r2SCAN+rVV10 run on MoRh2 in Pnma, Pt-for-Rh substitution (site 1 of 2), 1 out of 16 finished: substitutional energy = -0.18 eV
PBEsol run on CaYCu2Ge2(11-20) surface in P-3m1, 6.3-Å-thick slab finished: WF = 4.11 eV
HSEsol run on MoRu2(0001) surface in P63/mmc, 13.0-Å-thick slab finished: WF = 4.61 eV
r2SCAN run on TiPt7 in C2/m finished: electronic DOS in a window of about ±0.4 eV centered on the Fermi energy = 0.785 states/eV per atom
r2SCAN run on LaY5As5P in Cm finished: heat of formation = -1.84 eV atom⁻¹
LAK run on GeSi4 in I41/amd, (001) surface, 13.7 Å film, hydrogen-capped finished: electron affinity (EA) = 3.63 eV
vdW-DF3-opt1 run on orthorhombic RuB2 finished: atomic volume = 9.0 Å^3/atom; vs experimental value: volume 8.97 Å³/atom (diffraction)
revTPSS run on PoHgSe2 in C2/m, 2D slab, N = 2 layers finished: calculated minimum vertical band gap = 0.804 eV
HSEsol run on BaMg2AuSi(100) surface in I4mm, 9.1-Å-thick slab finished: electronic DOS in a window of about ±0.2 eV centered on the Fermi energy = 0.377 states/eV per atom
PET-OMat-S (machine-learned potential) run on Y4NiPd3Si2 in Cm finished: bulk elastic modulus = 102 GPa
HSE06 run on KCd2F5 in Immm, Br-for-F substitution (3-fold site), 1 out of 20 finished: calculated largest eigenvalue gap in the neighborhood of the Fermi level = 4.513 eV, calculated E_LUMO − E_HOMO = 4.513 eV
HSE06 run on CsLaCdTe3 in Cmcm, neutral Te vacancy (4-fold site), 36-atom cell, from the pure elements (remark: doubtful: it includes the strain energy of another functional's geometry) finished: formation energy = 2.81 eV
rev-vdW-DF2 run on WTiMo2Te8 in P-6m2, neutral W monovacancy, 48-atom simulation cell finished: electronic DOS in a window of about ±0.4 eV centered on the Fermi energy = 0.400 states/eV per atom
LDA run on La2PbCl2 in P-3m1, neutral Cl monovacancy, 30-atom simulation cell (remark: doubtful) finished: M_tot per cell = 0.107 μB, maximum atom-resolved spin moment = 0.005 μB
vdW-DF2 run on rhombohedral CaC6 finished: electronic DOS in a window of about ±0.4 eV centered on the Fermi energy = 0.202 states/eV per atom
GAM run on Ga2GeO in Fdd2 finished: electronic DOS in a window of about ±0.4 eV centered on the Fermi energy = 0.113 states/eV per atom
HSE06 run on Ru2Rh2NiAl5, (110) film, about 8 Å thick, with Ir for the outermost Ru finished: electronic DOS in a window of about ±0.2 eV centered on the Fermi energy = 0.252 states/eV per atom
HSE06 run on V4Cr3Ru in Pmmm finished: Debye temperature ΘD from the average sound velocity = 465.7 K
rVV10 run on Mn3Se4Te2 in P3m1, neutral Mn monovacancy (site 2 of 3), 36-atom simulation cell finished: electronic DOS in a window of about ±0.4 eV centered on the Fermi energy = 0.592 states/eV per atom, spin polarization P close to the Fermi level = 8.14 %, M_tot per cell = 29.95 μB, maximum atom-resolved spin moment = 3.079 μB
TASK run on RbAlS2 in C2/c finished: lowest photon energy hν with α ≥ 10 μm⁻¹ = 6.663 eV, reflectivity R(λ = 589 nm) = 7.665 %, real refractive index (589 nm) = 1.766, 589 nm extinction coefficient = 0.000, real refractive index (193 nm) = 2.298, 193 nm extinction coefficient = 0.116
r2SCAN run on Rb2CdZn2O4(110) surface in C2/m, 6.5-Å-thick slab (remark: doubtful: the reference from which the result counts may be unsound) finished: surface formation energy = 0.56 J/m^2
N12-SX run on CdZn3S3Se in Cm, (010) surface, 9.8 Å film finished: calculated minimum vertical band gap = 3.313 eV
HSEsol run on CaY2ZrP4 in P2/m, Ti-for-Y substitution (site 2 of 2), 1 out of 8 finished: electronic DOS in a window of about ±0.4 eV centered on the Fermi energy = 0.114 states/eV per atom
LDA+SOC run on NbMoSe2Te2 in Cm, sheet, 2 layers (remark: doubtful) finished: WF = 5.21 eV
PBEsol run on BaCaSn in Pnma, (001) surface, 4.8 Å film finished: surface formation energy = 0.49 J/m^2
r2SCAN run on Fe3Pt4PdNi4 in Pm, neutral Pd-on-Fe antisite (next to 6 Ni, 2 Pd and 4 Pt), 24-atom cell finished: electronic DOS in a window of about ±0.4 eV centered on the Fermi energy = 0.681 states/eV per atom, spin polarization P close to the Fermi level = -48.43 %, M_tot per cell = 26.31 μB, maximum atom-resolved spin moment = 3.334 μB
vdW-DF3-opt1 run on Pb2BaBN3 in P4/mmm finished: atomic volume = 18.7 Å^3/atom
LDA run on ordered Sb2SSe0.5Te1.5 in Cm, 2D slab, 1 monolayer finished: calculated minimum vertical band gap = 1.023 eV
PBEsol run on Mn5Si in P-62m, (10-10) surface, 7.3 Å film (remark: doubtful) finished: mean NN distance = 2.383 angstrom, slab thickness d between the centres of the outermost atoms = 6.229 angstrom, separation of the closest pair of atoms = 2.340 angstrom
MACE-MPA-0 (machine-learned potential) run on Co3Pt2Al in P4/mmm finished: elastic stiffness coefficient c44 = 131.8 GPa, Voigt-Reuss-Hill Poisson ratio ν_VRH = 0.300, aggregate compressional wave velocity VP = 5.064 km/s, S-wave velocity of the polycrystalline material = 2.707 km/s, Debye temperature ΘD from the average sound velocity = 383.2 K
r2SCAN run on CaYO2Cl in C2/m finished: conduction-band effective mass = 0.46 m_0
HSE06 run on CaAuInGa in C2/m, (100) surface, 10.4 Å film finished: calculated bandgap = 0.00 eV